## FeTi<sub>2</sub>Ge<sub>2</sub> (P4/mbm)
PBEsol results
formation energy per atom: -0.56 eV per atom

## SrAuZnAs<sub>2</sub> (I-4m2)
PBEsol results
formation energy per atom: -0.52 eV per atom

## tetraindium tritelluride (Pnnm)
optPBE-vdW results
remark: doubtful: it includes the strain energy of another functional's geometry
formation energy per atom: -0.29 eV per atom
lab value: formation enthalpy = -235.5 kJ/mol (powder, 298.15 K, bomb calorimetry of the reaction with Te to InTe)

## CdSn<sub>2</sub>S<sub>3</sub> (Cmmm)
r2SCAN+rVV10 results
formation energy per atom: -0.55 eV per atom

## C5H8F4N2O (C2/c)
rVV10 results
formation energy per atom: -0.26 eV per atom

## Sc4RuAg3 (P4/mmm)
vdW-DF2 results
formation energy per atom: -0.43 eV per atom

## AlNbCN (P4/mmm)
PBEsol results
formation energy per atom: -0.68 eV per atom

## MgInF<sub>5</sub> (Immm)
MS0 results
formation energy per atom: -2.91 eV per atom

## Fe<sub>3</sub>CoN<sub>4</sub> (P-43m)
RPA@PBEsol results
remark: doubtful: it includes the strain energy of another functional's geometry
formation energy per atom: 0.14 eV per atom

## Hg3Be2Se4Te (R3m)
HSE06 results
formation energy per atom: -0.36 eV per atom

## BiSb<sub>3</sub>As<sub>4</sub>S<sub>4</sub> (Cm)
r2SCAN+D3(BJ) results
formation energy per atom: -0.14 eV per atom

## In<sub>5</sub>Al<sub>3</sub>As<sub>5</sub>Sb<sub>3</sub> (R3m)
r2SCAN results
formation energy per atom: -0.33 eV per atom

## ScRh<sub>4</sub>In<sub>3</sub> (R-3m)
PBEsol results
formation energy per atom: -0.64 eV per atom

## GdYAs2 (R-3m)
r2SCAN results
remark: doubtful: it includes the strain energy of another functional's geometry
formation energy per atom: -1.79 eV per atom

## Ti2NbPt (Ama2)
r2SCAN+rVV10 results
formation energy per atom: -0.66 eV per atom

## Mg<sub>3</sub>PN<sub>3</sub> (P6<sub>3</sub>/mmc)
AM05 results
formation energy per atom: -0.51 eV per atom